Calculated properties

WC gives ordered In0.75Ga0.25Se0.25S0.75 (Pm) ((001)-plane biaxial strain: -2%) a calculated smallest direct gap of 1.689 eV.
r²SCAN-L predicts that ZnCdMgO3 (P3m1) (ε_[1-100] = +0.75%, uniaxial) has an energy difference ΔE with respect to the unstrained lattice of 0.197 meV atom⁻¹ and an applied uniaxial stress (σ > 0 for tension) of 0.693 GPa.
HSE06 hybrid DFT gives Sn2CuNiCo (P3m1) a density of electronic states g(E) within roughly 0.2 eV on either side of the Fermi level of 0.379 states/eV per atom.
vdW-DF2 predicts that ordered Mo0.5W0.5Se2 (P-6m2) has a mean atomic volume of 23 A^3/atom.
r2SCAN meta-GGA predicts that Cs2Al2P2S (C2/m) (remark: without LO-TO splitting) has a highest optical phonon frequency at Γ of 438 cm^-1.
DFT (PBEsol) gives AuAgY2Sr2Se2Te4 (Amm2) a wavenumber of the lowest-lying optical phonon at the Brillouin zone centre (negative if imaginary) of 22.24 cm^-1.
r²SCAN+SOC gives ordered Ta0.5Nb0.5N (Fmmm) (remark: doubtful: the cell and its end members may not have kept one structure) a ΔE_mix vs. Pm-3m NbN and Pm-3m TaN of -4.196 meV atom⁻¹.
WC predicts that MgCaRb2F6 (Fm-3m) has a calculated smallest direct gap of 6.933 eV.
RPA@r²SCAN gives BaSi (Cmcm) an E_form of -0.5 eV per atom. Measurements on it find a formation enthalpy of -100.2 kJ/mol (powder, Knudsen effusion vapour pressures).
HSE06 hybrid DFT gives Zr5Sn (Cmmm) (remark: without LO-TO splitting) a highest optical phonon frequency at Γ of 203 cm^-1.
DFT (PBEsol) predicts that CuBaGe2 (R-3m) has a bulk resistivity × MFP, basal plane of 18.06 10⁻¹⁶ Ω m², a c-axis resistivity–mean free path product of 25.82 10⁻¹⁶ Ω m², a Hill-averaged Poisson ratio of 0.288, a longitudinal sound velocity vl (polycrystalline) of 3.991 km/s, a vt (polycrystal) of 2.179 km/s and a Debye temperature from elastic constants of 257.4 K.
HSE06 hybrid DFT predicts that CuNi4Sc (F-43m) (under an applied pressure of 6 GPa) has a mean atomic volume of 12 A^3/atom.